Calculated properties

HSE06@PBE run on PbGeS3 (P21/c) finished: theoretical band gap = 2.5 eV [experimental value: band gap = 2.57 eV (monoclinic)]
GGA-PBE run on AgTaS₃ (Cmcm), phosphorus atom occupying a sulfur lattice site (4-fold site), 16.7% P finished: lattice constant a = 3.323 Å, lattice constant b = 14.58 Å, lattice constant c = 7.736 Å, mean distance from the doped site to its 4 nearest neighbours = 2.522 Å, change in volume per atom = -0.786 %
GGA-PBEsol run on BeCoNiGe (F4̄3m) finished: lowest optical phonon at the zone centre (negative if imaginary) = 200.8 cm⁻¹
HSEsol run on (1 0 0) SnSi₂ surface (I4₁/amd), 4.1 Å film, hydrogen-capped finished: electron affinity = 3.2 eV
GGA-PBE run on PtPd, thin film exposing the (100) face, about 9 Å thick ({111} on the underlying cubic axes) finished: theoretical band gap = 0.0 eV
PET-OMat-S (machine-learned potential) run on (112̄0) aluminium diboride surface (P6/mmm), 4.5 Å film finished: surface energy = 2.1 J/m2
r²SCAN run on B1 lithium bromide finished: static dielectric constant = 15 [experimental value: static permittivity = 13.25]
DFT-LDA run on AlSb (F-43m), neutral Al vacancy, 32-atom cell (remark: doubtful) finished: net spin moment of the cell = 0.000 μB, largest spin moment on one atom = 0.000 μB
HSE run on BiSbSe₃ (R3m), two-dimensional (2D) nanosheet, 3 layers (remark: doubtful) finished: ionization potential = 5.7 eV
GGA-PBE run on Sn₂GeSi (R3m) finished: density of states within about 0.4 eV of the Fermi level = 0.204 states/eV per atom
PBE0 run on (1 0 0) Ag₂CeYSe₄ surface (C2/m), 12.3 Å film finished: ionization potential = 5.9 eV
rVV10 run on PbGeBr2I2 (P2/m) finished: electron effective mass = 0.34 m_e
DFT-LDA run on α-elemental tin finished: density of states within about 0.4 eV of the Fermi level = 0.088 states/eV per atom
GGA-PBE run on WTiO4 (P21/c), (001) surface, 7.5 Å film finished: density of states within about 0.2 eV of the Fermi level = 0.424 states/eV per atom
SevenNet-l3i5 (machine-learned potential) run on Fe₂CoNi (Pmmm) finished: shear modulus (Hill average) = 68.76 GPa, Young's modulus (Hill average) = 186.8 GPa, Poisson's ratio (Hill average) = 0.359, longitudinal speed of sound in a polycrystal = 6.121 km/s, transverse speed of sound in a polycrystal = 2.873 km/s, elastic Debye temperature = 427.4 K
rigid-ion Morse (force field) run on wurtzite MgO (P63mc) finished: volume = 12 Å³/atom [experimental value: MgO (Fm-3m): volume = 9.34 Å³/atom (diffraction)]
GGA-PBEsol run on Ca₂TiMn₂O₈ (C2/m) (remark: doubtful) finished: electron effective mass = 2.04 m_e
rev-vdW-DF2 run on GeSi₇ (R3m) finished: theoretical widest gap near the Fermi level = 0.619 eV, theoretical gap between filled and empty levels = 0.619 eV
MACE-MPA-0 (machine-learned potential) run on HfNb₂MnP₂ (Pmn2₁) finished: shear modulus (Hill average) = 64.22 GPa, Young's modulus (Hill average) = 169.5 GPa, Poisson's ratio (Hill average) = 0.320, longitudinal speed of sound in a polycrystal = 5.247 km/s, transverse speed of sound in a polycrystal = 2.701 km/s, elastic Debye temperature = 364.1 K
LAK run on Na₄CaCS (P6̄m2) finished: density of states within about 0.4 eV of the Fermi level = 0.093 states/eV per atom
PET-OMat-S (machine-learned potential) run on MgAg₂ (Cmcm), neutral silver vacancy, 36-atom cell, Mg-rich finished: formation energy = 0.6 eV
r²SCAN run on platinum ditelluride, phosphorus atom occupying a tellurium lattice site in a sheet, 12.5% P finished: height between the outermost atoms = 2.829 Å, mean distance from the doped site to its 3 nearest neighbours = 2.397 Å, change in area per atom = -1.414 %
rSCAN run on GeBiSbSe₄ (R3m) (remark: doubtful: it includes the strain energy of another functional's geometry) finished: formation energy = -0.3 eV/atom
GGA-PBE run on Cu₃Al₂, thin film exposing the (001) face, about 8 Å thick ({210} on the underlying cubic axes), with Sn for the outermost Al finished: work function = 4.3 eV